DFT results

Within optB88-vdW, Sn3GeO8 (space group R-3) is found to have a volume of 11.2 Å³ per atom.

Hf1 O4 Sn1 (space group Cmmm) was studied in MACE-MPA-0 (machine-learned potential), where its volume equals 12.7 Å³ per atom.

Ga1 Hf1 Ti1 Zn1 (space group I-4m2) was studied in HSE03+SOC, where its volume equals 16.9 Å³ per atom.

Within PET-OMAD-S+D3(BJ) (machine-learned potential), selenium oxydifluoride (SeOF2) (space group Pca2_1) is found to have a volume of 15.3 Å³ per atom. Measurements on it find a volume of 16.44 Å³/atom (diffraction).

Within vdW-DF3-opt2, In1 S3 Si1 (space group P-31m) is found to have a volume of 21.7 Å³ per atom.

Within r²SCAN, Cu1 Pd3 Zn2 (space group P4/mmm) is found to have a volume of 13.6 Å³ per atom.

C3 Nb2 V1 (space group P-3m1) was studied in PET-OMAD-S (machine-learned potential), where its volume equals 10.3 Å³ per atom.

Within optB86b-vdW, LiPd5As (space group P4/mmm) is found to have a volume of 15.4 Å³ per atom.

Mg4TaNbN6 (space group C2) was studied in HISS, where its volume equals 12.1 Å³ per atom.

Within GGA-PBEsol, CuGe2As3 (space group Cc) is found to have a volume of 21.8 Å³ per atom.

Within mBEEF, Al3 Ga1 N3 P1 (space group Amm2) (-0.5% strain applied along the [010] axis) is found to have a volume of 12.6 Å³ per atom.

Within vdW-DF3-opt1, NiAs-type niobium(II) sulfide (space group P6_3/mmc) (under biaxial strain of +1.5% in the (10-10) plane) is found to have a volume of 15.6 Å³ per atom. In the lab, unstrained NbS (P63/mmc) shows a volume of 15.42 Å³/atom (diffraction).

C1 In1 Ti2 (space group P6_3/mmc) (-2.25% strain applied along the [0001] axis) was studied in PET-OMat-S (machine-learned potential), where its volume equals 15.0 Å³ per atom.

At1 Cl1 H8 N2 (space group F-43m) (3 GPa) was studied in r²SCAN, where its volume equals 10.9 Å³ per atom.

Within r²SCAN, Al1 K1 Se1 Te1 (space group I2_12_12_1) (+2.4% strain applied along the [010] axis) is found to have a volume of 32.8 Å³ per atom.

Al1 B1 Ga2 P4 (space group R3m) was studied in AM05, where its volume equals 18.0 Å³ per atom.